1. In4P2AsSb [P-4m2]: r2SCAN meta-GGA energy relative to the Pmm2 order 2.301 meV/atom
2. ReTe2, sheet: PET-OMat-S (machine-learned potential) lowest optical phonon at the zone centre (negative if imaginary) 119.4 cm⁻¹
3. ordered GaTe0.5Se0.5 [Fmmm]: DFT (PBE) volume 27 Å³/atom
4. CSi4 [Imma]: DFT (PBE) density of states within about 0.2 eV of the Fermi level 0.082 states/eV per atom
5. GeBiSbSe4 [I-4m2]: DFT-LDA formation energy -0.2 eV/atom
6. GeBi2SeTe3 [R3m]: optB88-vdW (remark: doubtful: it includes the strain energy of another functional's geometry) formation energy -0.2 eV/atom
7. BaAlSiH [P3m1]: DFT-LDA mean electron effective mass 0.25 m_e
8. SrCaRu2O6 [Imm2], +0.75% [100] uniaxial strain: r2SCAN meta-GGA density of states within about 0.2 eV of the Fermi level 0.282 states/eV per atom, spin polarisation near the Fermi level -99.88 %, largest spin moment on one atom 1.437 μB, energy relative to the unstrained cell 0.349 meV/atom, uniaxial stress, positive in tension 1.517 GPa
9. Mg2ZrSiO6 [R3]: SevenNet-0 (machine-learned potential) shear modulus (Hill average) 79.49 GPa, Young's modulus (Hill average) 201.2 GPa, elastic constant C11 308.9 GPa, elastic constant C12 133.1 GPa, elastic constant C13 67.00 GPa, elastic constant C33 193.5 GPa
10. Pb3HfZr2O9 [P3m1]: r2SCAN meta-GGA mean electron effective mass 0.36 m_e
11. HfNb3O8 [Immm], -2.4% (001) biaxial strain: MACE-MPA-0 (machine-learned potential) energy relative to the unstrained cell 22.70 meV/atom, mean in-plane stress, positive in tension -13.20 GPa
12. Au4InBi [R3], -4.5% (0001) biaxial strain: r2SCAN meta-GGA (remark: doubtful) energy relative to the unstrained cell 36.94 meV/atom
13. YSc2N3 [I4/mmm], +2.4% (001) biaxial strain: r2SCAN meta-GGA lowest optical phonon at the zone centre (negative if imaginary) 70.54 cm⁻¹
14. BaYAg2O5 [P4/mmm]: DFT (PBE) volume 15 Å³/atom
15. IrCuAl3 [P3m1], -3.6% (10-10) biaxial strain: LDA (VWN) density of states within about 0.2 eV of the Fermi level 0.209 states/eV per atom
16. beta-gallium nitride: DFT (PBEsol) Poisson's ratio (Hill average) 0.261, Vickers hardness (empirical estimate) 16.14 GPa, longitudinal speed of sound in a polycrystal 7.355 km/s, transverse speed of sound in a polycrystal 4.181 km/s, elastic Debye temperature 615.4 K; vs expt.: Knoop hardness 1830 kgf/mm² (zincblende); GaN (P63mc): Poisson's ratio 0.255 (isotropic average of measured elastic constants), longitudinal speed of sound 7.8 km/s (from the single-crystal elastic constants), transverse speed of sound 4.444 km/s (single crystal, average of measured single-crystal elastic constants), Debye temperature 600 K (298 K)
17. CoBr2, sheet: PW91 largest spin moment on one atom 2.409 μB
18. 6H-Ba4Ta2O9 [P63/m], -1.2% (0001) biaxial strain: DFT (PBEsol) (remark: without LO-TO splitting) highest zone-center phonon frequency 798 cm-1
19. Mo4STe7 [P3m1], +2.25% shear strain between [1-100] and [11-20]: LAK (remark: doubtful: so small a gap may close between the k-points) calculated band gap 0.1 eV
20. Ga5AlN5P [P3m1]: DFT (PBEsol) volume 12 Å³/atom
21. Al3S4 [Fd-3m], [001], [110] shear strain component = +3.38%: revPBE density of states within about 0.4 eV of the Fermi level 0.234 states/eV per atom
22. Fe6ZnGa [P2/m]: DFT (PBE) density 8.009 g/cm³, mean distance to the nearest neighbour 2.479 Å, lattice constant a 2.525 Å, lattice constant b 7.962 Å, lattice constant c 4.984 Å, β of the conventional cell 103.4 °
23. CdCo3O4 [Pm-3m]: DFT (PBE) (remark: not the ground state) calculated band gap 0.0 eV
24. ordered AlAs0.5P0.5 [P-4m2], -0.5% [110] uniaxial strain: r2SCAN meta-GGA volume 22 Å³/atom
25. YCd3 [Fm-3m], external pressure of 4 GPa: DFT (PBEsol) (remark: without LO-TO splitting) highest zone-center phonon frequency 177 cm-1
26. titanium dioxide-B, +0.8% (001) biaxial strain: DFT (PBEsol) mean electron effective mass 2.16 m_e; vs expt.: unstrained TiO2 (anatase, I41/amd): electron mass 1 m_e (approximate)
27. Sr2CaMoO6 [Fm-3m]: PW91 volume 14 Å³/atom; vs expt.: Sr2CaMoO6 (P21/c): volume 13.79 Å³/atom (diffraction)
28. GeAl [Cmmm]: rev-vdW-DF2 density of states within about 0.2 eV of the Fermi level 0.435 states/eV per atom, mean Fermi velocity 13.87 10⁵ m/s
29. Mg3SSe2 [P3m1], -1.5% [11-20] uniaxial strain: SevenNet-l3i5 (machine-learned potential) energy relative to the unstrained cell 0.896 meV/atom, uniaxial stress, positive in tension -0.747 GPa
30. WMo3O12 [Pm]: rVV10 shortest distance from W to its first shell of neighbours 1.710 Å, longest distance from W to its first shell of neighbours 2.115 Å
31. In3AlGa2P6 [P31m], +2% (0001) biaxial strain: GW (G0W0 from PBE) calculated band gap 1.5 eV
32. Si2CGe [P3m1]: revTPSS density of states within about 0.2 eV of the Fermi level 0.250 states/eV per atom, mean Fermi velocity 5.797 10⁵ m/s